First-principles data

Compound & Symmetry & System & experimental value & Functional & Remark & Result \\
\hline
WTc2Ge & Fm-3m & - & - & r²SCAN & - & modulus of rigidity (G) 105 GPa; Young's modulus E 282 GPa \\
hexagonal palladium cobaltate & P63/mmc & - & - & r2SCAN+U & - & volume per atom 10.3 Å³/atom \\
tetragonal ordered Hf0.5Ti0.5Al (110) & I4/mmm & - & - & r²SCAN & - & specific surface energy 2.03 J/m² \\
triclinic RbMo2O4 & P-1 & - & - & r²SCAN & - & total magnetic moment per atom 0.00 μB per atom \\
cubic BaCo2F6 (100) & Fm-3m & - & - & r²SCAN & - & specific surface energy 0.53 J/m² \\
orthorhombic Sr2LaAlO5 & Fmmm & - & - & HSE & - & calculated energy gap 5.02 eV \\
tetragonal Pt2NiAl (111) & P4/mmm & - & - & r²SCAN & on (111), O next to Al, H to Pt & dissociation barrier of adsorbed H2O (r2SCAN) 0.35 eV; r²SCAN transition state energy for dissociative chemisorption of H2O -0.27 eV \\
orthorhombic lead uranate & Pbcm & - & - & HSE06+D3 & - & ΔHf -2.55 eV atom⁻¹ \\
ZnAl2GeAs4 & I-42m & - & - & r²SCAN & - & modulus of rigidity (G) 44 GPa; Young's modulus E 110 GPa \\
β-V2O(PO4) & I41/amd & - & VP0.5O2.5 (alloy, C2/c): saturation moment per atom = 0.0775 μB (2 K, magnetisation) & r²SCAN & - & total magnetic moment per atom 0.62 μB per atom \\
Cs7LiGe8 & Pa-3 & - & - & r²SCAN & - & volume per atom 39.1 Å³/atom \\
Co8Al & I4/mmm & - & - & r²SCAN & - & density ρ 8.30 g/cm³; formation energy ΔEcp relative to the most competing phases 50 meV/atom; E_coh per atom 4.67 eV atom⁻¹; total DOS at the Fermi energy 0.57 per eV per atom \\
ZrRuBeSi & F-43m & - & - & GGA-PBEsol & - & density ρ 6.93 g/cm³; formation energy ΔEcp relative to the most competing phases 384 meV/atom \\
RbGaTe2 & I4/mcm & (110) surface & - & r2SCAN+rVV10 & may be polar & specific surface energy 0.80 J/m² \\
MnPO4 & C2/c & ion: H, by: interstitial, directions: 1 & - & r2SCAN+U (on a learned potential's structures, which DFT didn't relax again where its forces were small, with any size correction from that potential's own relaxations) & - & Em (H_i, lowest-barrier path) 0.26 eV \\
tetragonal Na3Sr2LuW4Re2O24 & I-4 & - & - & HSE & - & calculated energy gap 4.43 eV \\